According to DFT-r2SCAN, HfO₃Zn (R3̄) has a volume of 12 Å³ per atom.

At the DFT-PBEsol level, Ag₄Li₄SSe₃ (Cm) shows a volume of 19 Å³ per atom.

According to MACE-MPA-0 (machine-learned potential), ScVSi (P4/nmm) has a volume of 17 Å³ per atom.

At the DFT (LDA) level, In2Al3N5 (I-4m2) shows a volume of 12 Å³ per atom.

In the lab, unstrained SrCO3 (Pnma) shows a volume of 12.76 Å³/atom (diffraction). At the DFT-r2SCAN level, SrCO3 (R3m) (+0.75% uniaxial strain along [0001]) shows a volume of 13 Å³ per atom.

According to DFT-r2SCAN, AlAsIn₄P₄ (I4̄m2) has a volume of 25 Å³ per atom.

At the r2SCAN+SOC level, AuCdLaSb₂ (P3m1) shows a volume of 30 Å³ per atom.

According to DFT-HSE06, HgSTe₄Zn₄ (R3m) has a volume of 28 Å³ per atom.

At the PET-MAD-S 1.6 (machine-learned potential) level, AgRuZn₂ (Fm3̄m) shows a volume of 14 Å³ per atom.

At the MS-PBEl level, Co₂NiPdZr₈ (P422) shows a volume of 19 Å³ per atom.

According to DFT-r2SCAN, Cd₄S₅Sn (I4/mmm) has a volume of 21 Å³ per atom.

At the r2SCAN0 level, CdHgMg₂Te₄ (Pm) shows a volume of 34 Å³ per atom.

When CsF6Nb (R-3) is measured, the volume is 18.22 Å³/atom (diffraction). At the DFT-r2SCAN level, CsF₆Nb (R3̄m) shows a volume of 19 Å³ per atom.

According to DFT-r2SCAN, Mg₂NSnY (P4/mmm) has a volume of 18 Å³ per atom.

At the GFN1-xTB (tight binding) level, As₂In₆P₃Sb (Cm) shows a volume of 28 Å³ per atom.

Measurements on unstrained Sb2Se2Te (R3m) find a volume of 28.79 Å³/atom (diffraction). At the rVV10 level, Sb₂Se₂Te (R3m) ([0001] axis strained uniaxially by -2%) shows a volume of 30 Å³ per atom.

According to DFT-r2SCAN, B6As (R-3m) has a volume of 9 Å³ per atom.

According to optB88-vdW, Cd4S2TeSe (I-4m2) has a volume of 24 Å³ per atom.

At the PET-OMat-S (machine-learned potential) level, zinc-blende BeSe (ε_biax = -0.8% in the (110) plane) shows a volume of 17 Å³ per atom.

According to SevenNet-l3i5+D3(BJ) (machine-learned potential), KO₂Sb (C2/c) (remark: doubtful: it relaxed to a cell whose proportions differ from the given one's by over 8%) has a volume of 18 Å³ per atom.

At the DFT-r2SCAN level, CsS₃V (C222₁) shows a volume of 26 Å³ per atom.

At the PBEsol+D3 level, CN₂OS₂ (P2₁2₁2₁) (pressure: 2 GPa) (remark: doubtful: it relaxed to a cell whose proportions differ from the given one's by over 8%) shows a volume of 14 Å³ per atom.

At the DFT-HSE06 level, AlIn₂Pd₉ (Immm) shows a volume of 16 Å³ per atom.

At the DFT-HSE06 level, Ba₄GeO₁₂Si₃ (P1) shows a volume of 16 Å³ per atom.